Compound & Space group & Case & Theory & Remark & Highest zone-center phonon [cm-1] & expt. \\
\hline
Ir1 Pd3 & Pm$\bar{3}$m, #221 & - & vdW-DF-cx & without LO-TO splitting & 239 & - \\
rock-salt VC & Fm$\bar{3}$m, #225 & - & PET-OMat-S (machine-learned potential) & without LO-TO splitting & 562 & - \\
LiRbHgTe & F-43m & - & SevenNet-0+D3(BJ) (machine-learned potential) & without LO-TO splitting & 116 & - \\
Cu1 Mo1 Pt1 Ta1 & Pmmm, #47 & - & MACE-MPA-0 (machine-learned potential) & without LO-TO splitting & 206 & - \\
Ga1 Si1 Ti1 & Cmcm, #63 & - & HSE06 & without LO-TO splitting & 401 & - \\
Ge2 S4 Se6 Sn3 & P3m1, #156 & - & rVV10 & without LO-TO splitting & 309 & - \\
Al3NPAs & Imm2 & - & PET-OMAD-S (machine-learned potential) & without LO-TO splitting & 502 & - \\
BaLuAgSe3 & Cmcm & - & PBEsol & without LO-TO splitting & 185 & - \\
Sr2GeTe2F2 & P-4m2 & - & PBEsol+SOC & without LO-TO splitting & 266 & - \\
Ba1 C4 N4 Pb1 S4 & C2, #5 & - & r2SCAN & without LO-TO splitting & 2089 & - \\
Ag4 P2 Sr1 & R$\bar{3}$m, #166 & - & PET-OMat-S (machine-learned potential) & without LO-TO splitting & 223 & - \\
Sc3As2S & Immm & -1% biaxial strain in the (100) plane & HSE06 & without LO-TO splitting & 296 & - \\
Ti3Si4C7 & R3m & +1% biaxial strain in the (10-10) plane & r2SCAN & without LO-TO splitting & 851 & - \\
Cd4 Sr1 & I4/mmm, #139 & - & HSE06 & without LO-TO splitting & 143 & - \\
Ba1 Cu1 Sn1 & P6$_{3}$/mmc, #194 & - & vdW-DF-C09 & without LO-TO splitting & 178 & - \\
Ag3 F7 Si1 & Cm, #8 & - & PBEsol & without LO-TO splitting & 696 & - \\
Au3 K1 Na2 P2 & R$\bar{3}$m, #166 & +4.5% shear strain between [1-100] and [0001] & PET-MAD-S 1.6 (machine-learned potential) & without LO-TO splitting & 340 & - \\
NiAs-type MgTe & - & +4.5% shear strain between [1-100] and [11-20] & r2SCAN & without LO-TO splitting & 309 & - \\
C4 Cu1 N3 & Ima2, #46 & on the lattice of AgC4N3 & HSE06+D3 & without LO-TO splitting & 2322 & - \\
Ag1 Al1 S4 Sn1 & I$\bar{4}$, #82 & +0.8% biaxial strain in the (001) plane & PBEsol & without LO-TO splitting & 441 & - \\
B1 Be2 F2 K1 O3 & R32, #155 & - & r2SCAN & without LO-TO splitting & 1313 & - \\
Ge1 Sb2 Te4 & R3m, #160 & +3% uniaxial strain along [11-20] & LDA & without LO-TO splitting & 180 & Ge1 Sb2 Te4 (alloy, R-3m): highest zone-centre phonon = 172.5 cm⁻¹ (film, Raman scattering at 633 nm) \\
InAl3P4 & P-4m2 & at 1 GPa & r2SCAN & without LO-TO splitting & 467 & - \\
Ti6N & P-31m & - & PET-OMat-S (machine-learned potential) & without LO-TO splitting & 544 & - \\
Hg3 Mg1 S2 Te2 & R3m, #160 & - & PET-MAD-S 1.6 (machine-learned potential) & without LO-TO splitting & 281 & - \\
Ge1 Na2 Se1 Te1 & P2$_{1}$/m, #11 & - & r2SCAN & without LO-TO splitting & 264 & - \\
Cu1 Ga1 Mg1 Pt1 & F$\bar{4}$3m, #216 & - & PBEsol & without LO-TO splitting & 298 & - \\
Hf2 S6 Ti1 & P$\bar{3}$m1, #164 & -2% biaxial strain in the (0001) plane & MACE-MPA-0+D3(BJ) (machine-learned potential) & without LO-TO splitting & 360 & - \\
FeRh2In & P4/mmm & -1.5% uniaxial strain along [100] & PBEsol & without LO-TO splitting & 227 & - \\
In4AlPBi4 & I-4m2 & - & PET-OMAD-S (machine-learned potential) & without LO-TO splitting & 276 & - \\
In3 N1 Sb2 & I$\bar{4}$m2, #119 & - & HSE06 & without LO-TO splitting & 342 & - \\
La2PtAu & P4/mmm & - & PBEsol & without LO-TO splitting & 130 & - \\